DFT results

compound & symmetry & system & measured & method & volume [Å³/atom] \\
\hline
TiAl2 & Cmmm & +1.2% uniaxial strain along [100] & unstrained TiAl2 (Cmmm): volume 16.09 Å³/atom (diffraction) & MEAM (force field) & 16.5 \\
CrO & P42/mmc & +0.8% biaxial strain in the (001) plane & - & CHGNet 0.3.0 (machine-learned potential) & 12.9 \\
AlB$_3$N$_4$ & Imm2, No. 44 & - & - & PBE+D3(BJ) & 9.8 \\
Ag$_2$GaSn & Fm-3m, No. 225 & pressure: 12 GPa & - & LDA & 16.9 \\
ZrSiO4 & F-43m & - & ZrSiO4 (I41/amd): volume 10.94 Å³/atom (diffraction) & GGA-PBE & 23.8 \\
As$_4$Ba$_3$Cd$_2$ & C2/m, No. 12 & biaxially strained by +1% in the (100) plane & unstrained As4Ba3Cd2 (C2/m): volume 29.56 Å³/atom (296 K, diffraction) & CHGNet 0.3.0+D3(BJ) (machine-learned potential) & 29.4 \\
O$_6$Sb$_2$Sn & R3, No. 146 & under uniaxial strain of +0.5% in the [11-20] direction & - & LDA & 14.6 \\
As$_2$CdSi & P3m1, No. 156 & pressure: 2 GPa & - & LDA & 23.0 \\
ilmenite-type GeMnO$_3$ & R-3, No. 148 & - & GeMnO3 (Pbca): volume 12.07 Å³/atom (diffraction) & r²SCAN & 10.4 \\
GeN$_4$Pb$_2$Zr & Cm, No. 8 & - & - & GGA-PBEsol & 16.2 \\
O$_4$SiSn & P-3m1, No. 164 & - & - & GGA-PBEsol & 22.6 \\
InGa2B3N6 & P3m1 & at 4.5 GPa & - & GGA-PBE & 9.2 \\
CdMg4O5 & Cm & - & - & PET-OMat-S (machine-learned potential) & 13.1 \\
wurtzite-stannite Cu$_2$MgSe$_4$Si & - & under uniaxial strain of -3% in the [100] direction & unstrained Cu2MgSe4Si (Pmn21): volume 21.98 Å³/atom (293 K, diffraction) & GGA-PBEsol & 21.4 \\
Al$_2$As$_3$GaInSb & Pm, No. 6 & pressure: 3 GPa & - & PET-OMAD-S (machine-learned potential) & 24.4 \\
LiPtGa2 & Fm-3m & - & volume 13.87 Å³/atom (diffraction) & GGA-PBE & 14.8 \\